Relaxed structures from a DFT study of interstitial Co in As2Se3 (P21/c)

They can include metastable forms and reference structures, such as a clean host or a free molecule. Learned potentials proposed many of the starting structures, and made any amorphous part.

A periodic cell (As24CoSe36, charge +2, net moment 1 μB), relaxed in HSE06:
61
Lattice="0 9.9959 0 0.1042 0 12.0943 12.9675 0 0.0064" pbc="T T T"
As 12.544 6.873 0.108
As 3.82 6.682 0.163
As 8.086 6.746 0.173
Se 4.443 8.764 1.133
Se 8.704 8.802 1.189
Se 0.345 8.908 1.241
Se 1.981 2.013 1.352
Se 6.187 1.965 1.47
Se 10.548 2.03 1.457
Se 6.509 5.952 1.845
Se 2.316 5.876 1.872
Se 11.083 6.09 1.85
As 1.858 7.961 2.948
As 5.995 8.043 2.885
As 10.288 8.129 2.857
As 0.408 2.869 3.215
As 4.83 2.993 3.206
As 9.225 3.063 3.194
Se 12.888 0.768 4.231
Se 4.231 0.899 4.206
Se 8.633 0.976 4.207
Se 0.359 7.044 4.593
Se 4.608 7.027 4.589
Se 8.969 7.033 4.554
Se 1.98 3.724 4.813
Se 10.924 3.769 4.778
Se 6.389 3.783 4.854
As 2.685 1.705 5.877
As 11.396 1.72 5.905
As 7.069 1.753 5.887
As 5.996 8.243 6.187
As 10.322 8.212 6.204
As 1.739 8.254 6.207
Se 10.999 6.181 7.236
Se 2.443 6.235 7.272
Se 6.474 6.194 7.311
Se 4.064 2.915 7.492
Se 8.421 2.933 7.537
Se 12.785 2.936 7.503
Se 8.759 8.991 7.884
Se 0.193 9.063 7.878
Se 4.5 9.193 7.86
As 8.168 6.904 8.897
As 12.56 6.969 8.883
As 4.014 7.091 8.87
As 2.566 1.998 9.136
As 7.103 1.836 9.233
As 11.396 1.921 9.206
Se 6.305 3.874 10.239
Se 10.883 4.013 10.246
Se 2.109 4.082 10.213
Se 6.842 7.936 10.633
Se 11.204 7.997 10.62
Se 2.443 7.945 10.732
Se 4.08 1.052 10.842
Se 8.687 1.164 10.902
Se 12.947 1.197 10.958
As 9.304 3.221 11.917
As 0.605 3.277 11.922
As 4.846 3.088 11.982
Co 2.265 9.977 12.089

A periodic cell (As24CoSe36, charge +1, net moment 2 μB), relaxed in HSE06:
61
Lattice="0 9.9959 0 0.1042 0 12.0943 12.9675 0 0.0064" pbc="T T T"
Co 2.18 0.004 0.021
As 3.824 6.677 0.171
As 8.112 6.77 0.182
As 12.521 6.819 0.158
Se 4.43 8.774 1.123
Se 8.753 8.82 1.2
Se 0.289 8.858 1.241
Se 1.969 2.12 1.439
Se 6.194 2.024 1.48
Se 10.557 2.065 1.495
Se 2.324 5.903 1.899
Se 6.55 5.992 1.873
Se 11.029 6.044 1.884
As 1.804 7.997 2.939
As 5.988 8.088 2.883
As 10.325 8.117 2.873
As 0.479 2.998 3.223
As 4.834 3.043 3.217
As 9.182 3.07 3.219
Se 4.239 0.942 4.205
Se 12.9 0.892 4.214
Se 8.592 0.969 4.209
Se 0.345 7.058 4.614
Se 4.639 7.062 4.607
Se 8.977 7.074 4.584
Se 2.04 3.791 4.865
Se 6.399 3.806 4.877
Se 10.774 3.809 4.873
As 2.716 1.755 5.898
As 7.061 1.766 5.907
As 11.386 1.753 5.908
As 10.356 8.242 6.223
As 1.734 8.254 6.226
As 6.03 8.255 6.222
Se 2.41 6.217 7.258
Se 6.643 6.199 7.256
Se 11.019 6.202 7.252
Se 8.441 2.935 7.546
Se 12.777 2.948 7.523
Se 4.104 2.951 7.511
Se 8.825 9.04 7.921
Se 0.21 9.068 7.919
Se 4.517 9.117 7.917
As 8.236 6.938 8.909
As 3.972 7.011 8.901
As 12.584 6.966 8.913
As 11.426 1.923 9.247
As 2.645 2.012 9.186
As 7.092 1.891 9.257
Se 6.391 3.966 10.246
Se 2.125 4.107 10.225
Se 10.864 4.019 10.257
Se 6.861 7.942 10.634
Se 11.222 7.983 10.649
Se 2.482 7.889 10.684
Se 4.163 1.151 10.882
Se 8.664 1.186 10.93
Se 12.986 1.232 11.003
As 9.304 3.237 11.947
As 4.897 3.191 11.972
As 0.625 3.328 11.951

A periodic cell (As24CoSe36, net moment 1 μB), relaxed in HSE06:
61
Lattice="0 9.9959 0 0.1042 0 12.0943 12.9675 0 0.0064" pbc="T T T"
As 12.53 6.855 0.112
As 3.826 6.75 0.164
Co 7.392 4.537 0.564
Se 8.516 8.482 1.187
Se 4.566 8.748 1.203
Se 0.142 8.88 1.198
Se 1.909 2.118 1.511
Se 6.218 2.26 1.45
Se 10.569 2.011 1.573
Se 11.011 5.944 1.781
Se 2.247 5.994 1.846
Se 6.075 5.569 2.176
As 10.26 7.993 2.767
As 1.732 8.108 2.835
As 6.03 7.838 2.9
As 9.14 3.025 3.277
As 0.537 3.122 3.253
As 4.814 3.123 3.295
Se 4.3 0.931 4.23
Se 12.902 1.007 4.226
Se 8.587 0.911 4.28
Se 9.033 6.979 4.586
Se 0.365 7.118 4.574
Se 4.474 7.127 4.661
Se 2.11 3.83 4.924
Se 6.462 3.761 4.917
Se 10.684 3.824 4.939
As 2.764 1.749 5.904
As 11.389 1.786 5.949
As 7.034 1.707 5.978
As 10.425 8.235 6.14
As 1.769 8.295 6.186
As 5.948 8.283 6.181
Se 6.625 6.22 7.15
Se 11.143 6.228 7.213
Se 2.358 6.25 7.263
Se 4.128 2.929 7.556
Se 8.408 2.942 7.596
Se 12.762 2.986 7.576
Se 8.867 9.055 7.801
Se 0.242 9.149 7.873
Se 4.527 9.11 7.96
As 8.272 6.93 8.74
As 3.94 6.997 8.92
As 12.66 7.058 8.892
As 2.7 1.937 9.253
As 11.381 1.975 9.292
As 7.055 1.963 9.351
Se 2.144 4.063 10.233
Se 10.763 4.075 10.298
Se 6.46 4.1 10.372
Se 6.955 7.801 10.547
Se 2.572 8 10.648
Se 11.263 8.058 10.589
Se 8.614 1.139 10.978
Se 4.24 1.187 10.954
Se 12.94 1.233 10.97
As 4.775 3.285 11.946
As 8.538 6.542 11.897
As 9.342 3.151 12.015
As 0.631 3.29 11.969

A periodic cell (As24CoSe36, charge -1), relaxed in HSE06 with forces of up to 0.13 eV/Å left:
61
Lattice="0 9.9959 0 0.1042 0 12.0943 12.9675 0 0.0064" pbc="T T T"
As 12.508 6.567 0.011
As 8.208 6.748 0.175
As 3.735 6.519 0.26
Co 1.586 7.38 0.501
Se 4.505 8.617 1.19
Se 8.846 8.791 1.202
Se 12.975 8.944 1.217
Se 1.898 2.037 1.512
Se 6.222 2.012 1.515
Se 10.542 2.078 1.501
Se 11.025 5.935 1.847
Se 6.766 5.903 1.924
Se 2.37 5.76 2.012
As 1.634 8.181 2.748
As 6.081 7.998 2.878
As 10.413 8.019 2.866
As 4.838 3.023 3.23
As 0.526 3.053 3.233
As 9.144 3.059 3.226
Se 4.237 0.924 4.219
Se 8.57 0.947 4.214
Se 12.866 0.956 4.236
Se 0.273 7.024 4.461
Se 4.647 7.041 4.601
Se 8.95 7.021 4.556
Se 2.077 3.785 4.923
Se 6.382 3.795 4.907
Se 10.694 3.834 4.891
As 2.73 1.73 5.936
As 7.047 1.745 5.919
As 11.356 1.793 5.931
As 1.635 8.208 6.08
As 10.329 8.198 6.183
As 5.959 8.211 6.278
Se 2.288 6.232 7.236
Se 10.997 6.191 7.244
Se 6.592 6.187 7.333
Se 12.751 2.976 7.542
Se 4.11 2.905 7.563
Se 8.412 2.927 7.553
Se 0.083 9.113 7.717
Se 8.815 9.032 7.899
Se 4.394 9.095 7.915
As 8.24 6.942 8.92
As 12.599 7.05 8.86
As 3.627 7.117 9.059
As 2.729 1.9 9.292
As 7.048 1.908 9.283
As 11.377 1.968 9.266
Se 2.19 4.024 10.281
Se 6.447 4.003 10.274
Se 10.752 4.06 10.259
Se 2.056 8.304 10.476
Se 11.233 7.98 10.618
Se 6.876 7.902 10.673
Se 4.277 1.124 10.969
Se 8.621 1.171 10.951
Se 12.909 1.222 10.951
As 4.934 3.18 11.981
As 9.248 3.233 11.964
As 0.654 3.258 11.983

A periodic cell (As24CoSe36, charge -1), relaxed in HSE06 with forces of up to 0.13 eV/Å left:
61
Lattice="0 9.9959 0 0.1042 0 12.0943 12.9675 0 0.0064" pbc="T T T"
As 8.204 6.747 0.185
As 3.784 6.449 0.279
Co 1.619 7.446 0.476
Se 4.48 8.589 1.155
Se 8.852 8.799 1.194
Se 0.034 9.038 1.28
Se 6.211 1.996 1.515
Se 1.92 2.079 1.513
Se 10.542 2.067 1.504
Se 11.02 5.923 1.823
Se 6.761 5.885 1.93
Se 2.358 5.786 2.029
As 10.433 8.026 2.847
As 1.619 8.263 2.811
As 6.069 7.99 2.86
As 4.832 3.021 3.229
As 0.529 3.066 3.231
As 9.138 3.055 3.22
Se 4.23 0.927 4.229
Se 8.565 0.95 4.221
Se 12.856 0.972 4.239
Se 0.277 7.044 4.486
Se 8.958 7.025 4.54
Se 4.649 7.037 4.588
Se 2.083 3.792 4.923
Se 6.378 3.787 4.908
Se 10.677 3.838 4.89
As 2.717 1.734 5.943
As 7.04 1.74 5.929
As 11.357 1.805 5.935
As 1.64 8.226 6.098
As 10.335 8.196 6.178
As 5.984 8.203 6.256
Se 2.307 6.248 7.242
Se 10.996 6.187 7.242
Se 6.598 6.179 7.324
Se 4.098 2.913 7.569
Se 8.409 2.925 7.559
Se 12.748 2.973 7.556
Se 13.033 9.111 7.727
Se 8.816 9.019 7.897
Se 4.436 9.1 7.9
As 8.241 6.928 8.921
As 12.601 7.044 8.861
As 3.661 7.132 9.052
As 2.711 1.903 9.294
As 7.04 1.903 9.282
As 11.377 1.936 9.269
Se 10.743 4.033 10.241
Se 2.169 4.031 10.277
Se 6.445 3.999 10.28
Se 2.08 8.346 10.415
Se 11.234 7.934 10.644
Se 6.876 7.891 10.672
Se 4.26 1.125 10.967
Se 8.611 1.164 10.95
Se 12.91 1.2 10.956
As 4.929 3.175 11.983
As 9.252 3.222 11.961
As 0.638 3.253 11.982
As 12.566 6.464 12.069

A periodic cell (As24CoSe36, charge -2, net moment 1 μB), relaxed in HSE06:
61
Lattice="0 9.9959 0 0.1042 0 12.0943 12.9675 0 0.0064" pbc="T T T"
As 12.522 6.77 0.065
As 7.969 6.48 0.151
As 3.964 6.749 0.194
Se 8.942 8.996 1.12
Se 0.174 8.784 1.164
Se 4.489 8.84 1.244
Se 10.605 2.127 1.442
Se 6.243 1.894 1.477
Se 1.911 2.077 1.475
Se 6.45 5.535 1.668
Se 10.947 5.933 1.697
Se 2.365 5.927 1.849
Co 7.975 7.278 2.42
As 10.277 8.017 2.732
As 1.766 8.031 2.815
As 6.046 8.602 3.026
As 4.895 2.964 3.193
As 0.525 3.092 3.196
As 9.175 3.058 3.164
Se 8.611 0.948 4.176
Se 12.924 0.979 4.19
Se 4.254 0.919 4.297
Se 0.372 7.061 4.546
Se 4.72 7.177 4.508
Se 8.443 6.764 4.748
Se 6.441 3.784 4.844
Se 10.725 3.82 4.841
Se 2.071 3.888 4.858
As 7.094 1.735 5.881
As 2.711 1.847 5.921
As 11.376 1.772 5.877
As 10.006 8.106 6.031
As 1.765 8.226 6.167
As 6.033 8.185 6.242
Se 10.899 6.199 7.175
Se 2.36 6.21 7.272
Se 6.455 6.137 7.388
Se 8.476 2.914 7.504
Se 4.147 2.979 7.531
Se 12.748 2.966 7.504
Se 0.143 9.089 7.767
Se 8.713 8.983 7.92
Se 4.446 9.088 7.922
As 12.508 7.007 8.778
As 8.074 6.922 8.989
As 3.909 7.015 8.967
As 7.1 1.858 9.205
As 11.399 1.939 9.236
As 2.793 1.957 9.254
Se 6.561 3.967 10.227
Se 10.789 4.043 10.209
Se 2.197 4.057 10.254
Se 11.181 7.947 10.575
Se 6.753 7.933 10.726
Se 2.535 7.95 10.721
Se 8.674 1.148 10.87
Se 4.346 1.181 10.912
Se 12.972 1.2 10.907
As 9.261 3.232 11.91
As 0.65 3.254 11.929
As 5.056 3.21 11.97

A periodic cell (As24CoSe36, charge -3), relaxed in HSE06:
61
Lattice="0 9.9959 0 0.1042 0 12.0943 12.9675 0 0.0064" pbc="T T T"
As 3.652 6.315 0.133
Co 2.667 4.012 0.248
As 8.068 6.707 0.188
As 12.646 6.753 0.217
Se 8.805 8.756 1.164
Se 0.169 8.903 1.228
Se 4.363 8.864 1.203
Se 2.018 2.094 1.519
Se 6.207 2.063 1.516
Se 10.526 2.074 1.463
Se 2.22 5.713 1.848
Se 6.521 5.986 1.876
Se 11.036 5.954 1.87
As 10.409 8.059 2.826
As 5.887 8.183 2.773
As 1.745 8.475 2.907
As 0.611 3.013 3.222
As 9.128 3.045 3.201
As 4.802 3.052 3.206
Se 4.288 0.941 4.234
Se 8.56 0.943 4.212
Se 12.981 0.913 4.253
Se 0.328 7.245 4.538
Se 4.543 7.115 4.551
Se 9.017 7.065 4.564
Se 6.41 3.83 4.847
Se 2.139 3.829 4.903
Se 10.684 3.831 4.86
As 2.797 1.778 5.924
As 7.014 1.785 5.9
As 11.373 1.795 5.896
As 5.969 8.211 6.168
As 10.411 8.201 6.213
As 1.669 8.32 6.194
Se 2.297 6.232 7.17
Se 6.686 6.184 7.213
Se 11.027 6.165 7.268
Se 4.212 2.934 7.51
Se 8.397 2.924 7.545
Se 12.733 2.943 7.547
Se 4.504 9.018 7.924
Se 8.848 9.023 7.899
Se 0.146 9.063 7.953
As 3.833 6.895 8.891
As 8.221 6.936 8.905
As 12.623 6.934 8.937
As 2.77 1.863 9.172
As 6.956 1.945 9.253
As 11.474 1.869 9.317
Se 2.331 4.157 10.097
Se 10.66 3.977 10.18
Se 6.359 4.037 10.251
Se 2.447 7.765 10.643
Se 6.804 7.884 10.633
Se 11.25 7.86 10.689
Se 4.259 1.035 10.806
Se 8.506 1.159 10.93
Se 0.167 1.347 10.926
As 0.655 3.621 11.822
As 9.202 3.206 11.932
As 4.799 3.127 11.961

A periodic cell (As24CoSe36, charge +3), relaxed in HSE06:
61
Lattice="0 9.9959 0 0.1042 0 12.0943 12.9675 0 0.0064" pbc="T T T"
As 3.701 6.699 0.064
As 12.54 6.885 0.107
As 7.993 6.794 0.176
Se 4.212 8.846 0.972
Se 8.643 8.825 1.212
Se 0.38 8.907 1.265
Se 2.098 1.929 1.418
Se 6.201 1.963 1.463
Se 10.579 1.98 1.476
Se 2.297 5.843 1.836
Se 6.281 6.09 1.778
Se 11.069 6.112 1.842
As 5.82 8.146 2.86
As 10.246 8.139 2.855
As 1.858 7.905 2.964
As 0.395 2.828 3.246
As 4.856 2.999 3.206
As 9.282 3.045 3.211
Se 12.91 0.707 4.245
Se 4.266 0.91 4.225
Se 8.664 0.975 4.234
Se 8.926 7.034 4.541
Se 0.346 7.018 4.602
Se 4.564 7.071 4.59
Se 1.965 3.719 4.82
Se 11.031 3.722 4.771
Se 6.429 3.808 4.831
As 2.698 1.707 5.879
As 11.421 1.653 5.913
As 7.093 1.788 5.895
As 1.726 8.248 6.203
As 10.296 8.182 6.196
As 5.97 8.312 6.181
Se 2.457 6.237 7.266
Se 6.377 6.244 7.316
Se 10.954 6.159 7.258
Se 4.075 2.937 7.482
Se 8.461 2.938 7.549
Se 12.832 2.889 7.503
Se 4.475 9.251 7.849
Se 0.16 9.047 7.858
Se 8.73 9.001 7.858
As 4.023 7.13 8.842
As 8.114 6.93 8.882
As 12.532 6.959 8.883
As 2.566 2.049 9.121
As 7.142 1.831 9.234
As 11.573 1.818 9.233
Se 6.312 3.853 10.248
Se 2.13 4.113 10.245
Se 11.116 3.876 10.313
Se 6.809 7.994 10.612
Se 11.191 7.999 10.627
Se 2.326 8.02 10.666
Se 4.045 1.049 10.821
Se 8.746 1.149 10.878
Se 0.21 1.108 11.112
As 9.397 3.182 11.911
As 4.846 3.074 11.985
As 0.73 3.253 12.019
Co 2.266 9.974 12.089

A periodic cell (As24CoSe36, charge +3, net moment 2 μB), relaxed in HSE06:
61
Lattice="0 9.9959 0 0.1042 0 12.0943 12.9675 0 0.0064" pbc="T T T"
As 12.485 6.812 0.121
As 3.816 6.66 0.164
As 8.045 6.757 0.175
Se 4.399 8.779 1.095
Se 8.653 8.81 1.205
Se 0.249 8.838 1.285
Se 1.998 2.064 1.372
Se 6.207 1.991 1.465
Se 10.589 2.011 1.45
Se 6.441 5.976 1.839
Se 10.993 6.027 1.841
Se 2.312 5.836 1.871
As 1.829 7.912 2.944
As 5.955 8.068 2.883
As 10.235 8.08 2.851
As 4.853 3.009 3.213
As 9.268 3.046 3.187
As 0.382 2.884 3.272
Se 12.907 0.748 4.233
Se 4.255 0.911 4.207
Se 8.675 0.975 4.22
Se 0.34 7.02 4.611
Se 8.916 7.012 4.57
Se 4.57 7.05 4.583
Se 11.023 3.729 4.745
Se 1.985 3.739 4.834
Se 6.425 3.793 4.856
As 2.698 1.707 5.876
As 11.427 1.68 5.929
As 7.103 1.764 5.893
As 1.725 8.25 6.21
As 10.287 8.202 6.198
As 5.965 8.285 6.165
Se 10.96 6.171 7.234
Se 2.437 6.218 7.252
Se 6.38 6.235 7.341
Se 4.083 2.938 7.474
Se 12.824 2.912 7.51
Se 8.472 2.956 7.521
Se 0.168 9.05 7.877
Se 8.719 8.996 7.872
Se 4.481 9.211 7.859
As 4.038 7.075 8.814
As 8.126 6.923 8.904
As 12.536 6.952 8.875
As 2.595 2.046 9.142
As 7.155 1.886 9.239
As 11.436 1.896 9.21
Se 6.393 3.937 10.25
Se 2.113 4.124 10.212
Se 10.953 3.99 10.252
Se 6.8 7.958 10.639
Se 11.184 7.972 10.624
Se 2.426 7.89 10.71
Se 4.178 1.119 10.799
Se 8.737 1.157 10.886
Se 12.991 1.179 10.996
As 9.345 3.212 11.913
As 0.612 3.296 11.919
As 4.903 3.149 11.969
Co 2.266 9.976 12.088

A periodic cell (As24CoSe36, charge -1, net moment 2 μB), relaxed in HSE06:
61
Lattice="0 9.9959 0 0.1042 0 12.0943 12.9675 0 0.0064" pbc="T T T"
As 8.257 6.741 0.149
As 3.781 6.611 0.326
Co 1.527 7.404 0.326
Se 4.498 8.702 1.213
Se 8.896 8.791 1.178
Se 0.237 9.081 1.432
Se 10.526 2.041 1.514
Se 6.168 2.056 1.507
Se 1.912 2.249 1.509
Se 11.028 5.927 1.77
Se 6.758 5.933 1.88
Se 2.294 5.912 2.063
As 10.502 8.051 2.815
As 6.119 8.021 2.868
As 1.72 8.236 3.012
As 9.122 3.04 3.225
As 0.479 3.119 3.245
As 4.807 3.062 3.247
Se 8.531 0.93 4.207
Se 4.198 0.959 4.224
Se 12.844 0.992 4.215
Se 9.012 7.019 4.492
Se 4.722 7.021 4.582
Se 0.291 7.067 4.604
Se 2.036 3.821 4.946
Se 6.378 3.796 4.916
Se 10.639 3.824 4.917
As 7.023 1.737 5.921
As 2.682 1.757 5.94
As 11.332 1.769 5.924
As 1.67 8.237 6.214
As 6.067 8.189 6.24
As 10.356 8.176 6.159
Se 10.992 6.151 7.221
Se 2.369 6.228 7.27
Se 6.637 6.157 7.315
Se 4.056 2.921 7.579
Se 8.405 2.889 7.565
Se 12.71 2.883 7.586
Se 13.011 9.107 7.784
Se 8.831 9.01 7.869
Se 4.525 9.098 7.883
As 8.278 6.925 8.912
As 12.552 7.016 8.859
As 3.786 7.114 9.023
As 11.367 1.745 9.276
As 2.657 1.918 9.301
As 7.005 1.901 9.282
Se 10.775 3.876 10.208
Se 2.029 4.043 10.239
Se 6.438 4.013 10.262
Se 2.192 8.35 10.328
Se 11.179 7.919 10.608
Se 6.912 7.902 10.654
Se 8.539 1.135 10.971
Se 12.921 1.09 10.975
Se 4.213 1.179 10.986
As 0.508 3.234 11.944
As 9.257 3.191 11.948
As 12.476 6.336 11.939
As 4.902 3.24 11.966

A periodic cell (As24CoSe36, charge +2, net moment 3 μB), relaxed in HSE06 with forces of up to 0.12 eV/Å left:
61
Lattice="0 9.9959 0 0.1042 0 12.0943 12.9675 0 0.0064" pbc="T T T"
As 12.48 6.816 0.135
As 3.784 6.662 0.165
As 8.063 6.754 0.166
Se 4.399 8.758 1.11
Se 8.692 8.802 1.19
Se 0.245 8.834 1.289
Se 1.976 2.091 1.431
Se 6.203 1.985 1.461
Se 10.57 2.029 1.468
Se 6.47 5.964 1.837
Se 2.287 5.839 1.877
Se 10.994 6.025 1.857
As 5.965 8.051 2.885
As 10.261 8.091 2.858
As 1.809 7.926 2.95
As 0.417 2.957 3.24
As 4.847 3.011 3.201
As 9.22 3.053 3.194
Se 12.906 0.833 4.219
Se 4.241 0.913 4.193
Se 8.631 0.962 4.202
Se 0.325 7.019 4.608
Se 4.605 7.022 4.591
Se 8.93 7.029 4.568
Se 2.009 3.758 4.84
Se 10.86 3.776 4.822
Se 6.408 3.783 4.856
As 2.706 1.725 5.874
As 11.395 1.719 5.903
As 7.085 1.751 5.891
As 1.718 8.235 6.209
As 5.996 8.244 6.189
As 10.306 8.213 6.199
Se 2.414 6.203 7.245
Se 10.981 6.181 7.235
Se 6.535 6.188 7.268
Se 4.098 2.941 7.476
Se 8.46 2.937 7.522
Se 12.788 2.939 7.5
Se 0.183 9.047 7.89
Se 8.761 9.004 7.888
Se 4.483 9.128 7.873
As 4.006 7.003 8.845
As 8.173 6.913 8.898
As 12.543 6.951 8.889
As 2.615 2.033 9.134
As 7.129 1.873 9.231
As 11.426 1.911 9.206
Se 6.394 3.938 10.233
Se 2.136 4.12 10.207
Se 10.922 3.999 10.254
Se 6.821 7.937 10.622
Se 11.188 7.978 10.63
Se 2.448 7.868 10.653
Se 4.179 1.127 10.795
Se 8.699 1.165 10.9
Se 12.992 1.203 10.981
As 9.328 3.213 11.925
As 0.64 3.299 11.92
As 4.909 3.146 11.956
Co 2.265 9.978 12.09

A periodic cell (As24CoSe36, charge +2, net moment 1 μB), relaxed in DD-RSH-CAM:
61
Lattice="0 9.9959 0 0.1042 0 12.0943 12.9675 0 0.0064" pbc="T T T"
As 12.506 6.824 0.131
As 3.833 6.652 0.169
As 8.094 6.744 0.161
Se 4.46 8.756 1.11
Se 8.7 8.798 1.189
Se 0.258 8.848 1.283
Se 1.959 2.113 1.414
Se 6.189 1.981 1.461
Se 10.55 2.034 1.466
Se 2.319 5.859 1.878
Se 6.533 5.946 1.851
Se 11.019 6.049 1.855
As 1.825 7.94 2.947
As 5.992 8.031 2.881
As 10.274 8.106 2.862
As 0.396 2.942 3.234
As 4.83 3.005 3.203
As 9.213 3.06 3.2
Se 12.887 0.82 4.216
Se 4.225 0.908 4.191
Se 8.622 0.964 4.196
Se 0.357 7.026 4.611
Se 4.614 7.025 4.591
Se 8.947 7.031 4.564
Se 1.982 3.753 4.838
Se 10.872 3.781 4.815
Se 6.391 3.78 4.857
As 2.684 1.717 5.867
As 7.077 1.749 5.885
As 11.383 1.718 5.903
As 1.741 8.243 6.216
As 6.008 8.246 6.188
As 10.314 8.216 6.204
Se 2.441 6.207 7.246
Se 10.998 6.185 7.233
Se 6.524 6.184 7.275
Se 4.066 2.935 7.473
Se 8.443 2.935 7.525
Se 12.778 2.937 7.5
Se 8.77 9.001 7.894
Se 0.2 9.053 7.893
Se 4.503 9.141 7.876
As 8.18 6.906 8.892
As 4.027 7.019 8.85
As 12.56 6.956 8.888
As 2.599 2.02 9.137
As 7.117 1.858 9.227
As 11.399 1.932 9.21
Se 6.369 3.913 10.236
Se 10.859 4.019 10.239
Se 2.105 4.1 10.206
Se 6.84 7.931 10.625
Se 11.203 7.982 10.63
Se 2.465 7.846 10.671
Se 4.167 1.112 10.801
Se 8.69 1.168 10.902
Se 12.93 1.205 10.981
As 9.298 3.222 11.929
As 0.592 3.308 11.916
As 4.883 3.138 11.96
Co 2.265 9.978 12.089

A periodic cell (As24CoSe36, charge +1, net moment 2 μB), relaxed in DD-RSH-CAM:
61
Lattice="0 9.9959 0 0.1042 0 12.0943 12.9675 0 0.0064" pbc="T T T"
Co 2.178 0.005 0.02
As 3.839 6.668 0.188
As 8.121 6.767 0.18
As 12.501 6.804 0.169
Se 4.457 8.774 1.128
Se 8.752 8.819 1.2
Se 0.241 8.842 1.259
Se 1.952 2.161 1.45
Se 6.198 2.026 1.477
Se 10.557 2.065 1.492
Se 2.322 5.897 1.906
Se 6.583 5.973 1.885
Se 11.001 6.024 1.887
As 1.787 7.995 2.932
As 5.998 8.07 2.882
As 10.319 8.107 2.874
As 0.47 3.026 3.227
As 4.838 3.047 3.215
As 9.179 3.07 3.215
Se 4.237 0.948 4.201
Se 12.902 0.91 4.205
Se 8.591 0.969 4.206
Se 0.348 7.048 4.619
Se 4.642 7.057 4.609
Se 8.97 7.068 4.589
Se 2.041 3.798 4.871
Se 6.401 3.806 4.879
Se 10.763 3.808 4.876
As 2.713 1.756 5.897
As 7.065 1.766 5.907
As 11.386 1.753 5.907
As 10.353 8.243 6.222
As 1.737 8.253 6.226
As 6.032 8.257 6.222
Se 2.409 6.212 7.252
Se 6.654 6.202 7.253
Se 11.017 6.202 7.25
Se 8.447 2.941 7.541
Se 4.101 2.961 7.505
Se 12.774 2.952 7.521
Se 8.826 9.039 7.924
Se 0.213 9.061 7.923
Se 4.516 9.097 7.925
As 8.238 6.937 8.915
As 3.98 6.982 8.897
As 12.579 6.961 8.915
As 11.417 1.938 9.247
As 2.662 2.013 9.191
As 7.099 1.901 9.255
Se 6.418 3.984 10.244
Se 10.834 4.035 10.246
Se 2.127 4.11 10.219
Se 6.86 7.943 10.638
Se 2.498 7.848 10.674
Se 11.219 7.982 10.654
Se 4.209 1.168 10.864
Se 8.665 1.189 10.93
Se 12.959 1.235 10.999
As 0.61 3.338 11.936
As 4.917 3.205 11.961
As 9.296 3.241 11.951

A periodic cell (As24CoSe36, charge +1, net moment 2 μB), relaxed in DD-RSH-CAM:
61
Lattice="0 9.9959 0 0.1042 0 12.0943 12.9675 0 0.0064" pbc="T T T"
Co 2.176 0.005 0.018
As 12.513 6.774 0.146
As 3.803 6.592 0.191
As 8.108 6.763 0.177
Se 4.425 8.748 1.116
Se 8.752 8.811 1.2
Se 0.27 8.85 1.337
Se 6.214 2.067 1.486
Se 10.557 2.061 1.496
Se 2.01 2.212 1.451
Se 2.305 5.862 1.897
Se 6.537 6.01 1.879
Se 11.008 6.013 1.859
As 5.983 8.105 2.896
As 10.322 8.096 2.867
As 1.834 8.015 2.965
As 0.452 3 3.234
As 4.847 3.057 3.23
As 9.182 3.061 3.221
Se 4.246 0.946 4.207
Se 12.909 0.872 4.197
Se 8.597 0.962 4.223
Se 0.371 7.067 4.628
Se 4.64 7.069 4.611
Se 8.963 7.065 4.575
Se 2.016 3.789 4.868
Se 6.406 3.819 4.897
Se 10.799 3.805 4.855
As 2.7 1.744 5.886
As 11.392 1.744 5.9
As 7.068 1.778 5.917
As 10.349 8.231 6.213
As 1.75 8.264 6.239
As 6.025 8.265 6.231
Se 11.011 6.189 7.232
Se 2.434 6.219 7.256
Se 6.618 6.203 7.275
Se 4.078 2.942 7.496
Se 12.777 2.94 7.52
Se 8.454 2.944 7.555
Se 8.82 9.047 7.907
Se 0.203 9.063 7.917
Se 4.508 9.138 7.934
As 8.235 6.947 8.908
As 3.998 7.009 8.889
As 12.57 6.952 8.899
As 11.434 1.903 9.235
As 2.615 1.993 9.159
As 7.095 1.913 9.263
Se 2.144 4.146 10.226
Se 6.41 3.996 10.271
Se 10.88 3.999 10.25
Se 6.86 7.947 10.633
Se 11.203 7.941 10.643
Se 2.44 7.797 10.672
Se 4.18 1.158 10.787
Se 8.665 1.196 10.93
Se 12.993 1.259 11.013
As 0.645 3.414 11.932
As 4.905 3.234 11.983
As 9.309 3.244 11.951

A periodic cell (As24CoSe36, charge -1), relaxed in DD-RSH-CAM with forces of up to 0.14 eV/Å left:
61
Lattice="0 9.9959 0 0.1042 0 12.0943 12.9675 0 0.0064" pbc="T T T"
As 8.26 6.73 0.168
Co 1.581 7.367 0.185
As 3.751 6.353 0.309
Se 4.39 8.476 1.167
Se 8.886 8.79 1.172
Se 0.356 8.95 1.348
Se 6.185 1.963 1.529
Se 10.535 2.055 1.522
Se 1.905 2.207 1.53
Se 11.148 5.971 1.748
Se 6.846 5.897 1.937
Se 2.078 5.889 2.025
As 6.071 7.968 2.84
As 10.506 8.054 2.792
As 1.779 8.103 3.018
As 4.823 3.011 3.241
As 9.129 3.044 3.236
As 0.509 3.127 3.274
Se 4.199 0.922 4.24
Se 8.557 0.934 4.222
Se 12.876 1.001 4.23
Se 9.056 7.007 4.466
Se 4.708 6.968 4.579
Se 0.268 7.074 4.62
Se 6.374 3.769 4.921
Se 10.654 3.83 4.92
Se 2.078 3.825 4.966
As 7.034 1.719 5.932
As 11.346 1.784 5.935
As 2.703 1.755 5.96
As 6.024 8.175 6.232
As 10.344 8.2 6.158
As 1.634 8.296 6.188
Se 11.018 6.207 7.242
Se 6.565 6.157 7.343
Se 2.34 6.316 7.292
Se 4.076 2.923 7.597
Se 8.402 2.89 7.572
Se 12.714 2.95 7.582
Se 12.948 9.215 7.696
Se 4.496 9.154 7.842
Se 8.786 8.99 7.867
As 12.6 7.142 8.835
As 8.235 6.906 8.911
As 3.658 7.261 9.092
As 2.687 1.882 9.308
As 7.015 1.889 9.295
As 11.362 1.881 9.296
Se 10.71 3.98 10.247
Se 2.114 4.015 10.268
Se 6.444 3.988 10.295
Se 2.028 8.526 10.288
Se 11.233 8.024 10.62
Se 6.891 7.857 10.677
Se 4.232 1.1 10.985
Se 8.577 1.126 10.961
Se 12.902 1.172 10.995
As 12.592 6.476 11.886
As 4.921 3.153 11.988
As 9.226 3.182 11.976
As 0.569 3.268 11.97
